DFT results

crystal & symmetry & system & functional & result & experimental value \\
\hline
YIrGa & Pnma & - & r²SCAN & lattice constant a 6.856 angstrom; cell parameter along the b axis 4.308 angstrom; c-axis lattice parameter 7.703 angstrom; density ρ 10.24 g/cm^3; average nearest-neighbor distance 2.687 angstrom; smallest interatomic separation 2.593 angstrom & - \\
NiSeS & - & isolated sheet & r²SCAN & lattice constant a 3.451 angstrom & - \\
PtZn$_{7}$ & #225 & - & r²SCAN & lattice constant a 7.649 angstrom & - \\
Ca$_{2}$IrNi$_{4}$Sb$_{3}$ & #21 & As substitutional on Sb (4-fold site), 1 in 9 & r²SCAN & lattice constant a 5.983 angstrom; cell parameter along the b axis 5.935 angstrom; c-axis lattice parameter 10.26 angstrom; ⟨d⟩ from the doped site to its 4 NNs 2.343 angstrom; change in average atomic volume -1.010 % & - \\
CdInAlSe4 & I-4 & P substituting for Se, 1 in 20 & r²SCAN & lattice constant a 5.982 angstrom; c-axis lattice parameter 10.97 angstrom; ⟨d⟩ from the doped site to its 3 NNs 2.468 angstrom; change in average atomic volume 0.092 % & - \\
Fe5Co3B4 & Amm2 & - & GGA-PBEsol & lattice constant a 6.976 angstrom; cell parameter along the b axis 4.144 angstrom; c-axis lattice parameter 7.090 angstrom & - \\
TaFeSi & #62 & - & r²SCAN & lattice constant a 6.153 angstrom; cell parameter along the b axis 3.724 angstrom; c-axis lattice parameter 6.890 angstrom; density ρ 11.14 g/cm^3; average nearest-neighbor distance 2.397 angstrom; smallest interatomic separation 2.277 angstrom & a = 6.167 Å (Guinier powder X-ray diffraction, on the paper's own axes) \\
Sr$_{2}$MgAg & #123 & - & r²SCAN & lattice constant a 3.939 angstrom; c-axis lattice parameter 8.535 angstrom; density ρ 3.855 g/cm^3; average nearest-neighbor distance 3.450 angstrom; smallest interatomic separation 3.387 angstrom & - \\